Compound  Case  Method  Maximum atom-resolved spin moment [μ_B]  experiment
ZnO  (101̄0)-cut slab, about 14 Å thick, with Ni for the outermost Zn  PBE  1.391  -
Ni₂SiO₄ spinel  -  LDA  1.531  Ni2SiO4 (Pnma): ordered moment = 2.08 μB (for Ni, 2 K, neutron powder diffraction)